compound  symmetry  functional  remark  formation enthalpy [eV/atom]  measured
InAlBSb3  Imm2  GGA-PBEsol  -  0.25  -
V8Ga4BC3  R3m  SevenNet-l3i5 (machine-learned potential)  -  -0.47  -
Ca2Ag3In2  C2/m  GGA-PBEsol  -  -0.32  -
CaMg2Al2N4  Cm  mBEEF  doubtful: it includes the strain energy of another functional's geometry  -1.27  -
Sc4Pd4SnPb  P4/m  GGA-PBEsol  -  -0.85  -
Y3C2  P-3m1  PET-MAD-S 1.6 (machine-learned potential)  -  -0.45  -
Cd3Al2GaBi3Te3  Cm  TM  -  -0.07  -
Ag3Sn  I4/mmm  GGA-PBEsol  -  -0.03  Ag3Sn (Pmmn): formation enthalpy -18.8 kJ/mol (extrapolated from measurements at 327 to 427 K, at 298 K, by electromotive force measurements)
Fe2Co3Ni3B4  Amm2  r²SCAN  doubtful: it includes the strain energy of another functional's geometry  -0.21  -
K2Ni3Se4  Fddd  GGA-PBEsol  -  -0.62  -
TiCu9  C2/m  SG4  doubtful: it includes the strain energy of another functional's geometry  -0.02  -
Al4B4P2Sb5As  P1  GGA-PBEsol  doubtful: it relaxed to a cell whose proportions differ from the given one's by over 8%  0.22  -
Sc6Zn2CS  C2/m  r²SCAN+rVV10  -  -0.79  -
In2PSb  I-42d  PET-OMat-S (machine-learned potential)  -  -0.15  -
MoWCo4Ni2  Cmmm  SevenNet-0 (machine-learned potential)  -  -0.13  -
V6W5Mo  Immm  BEEF-vdW  doubtful: it includes the strain energy of another functional's geometry  -0.07  -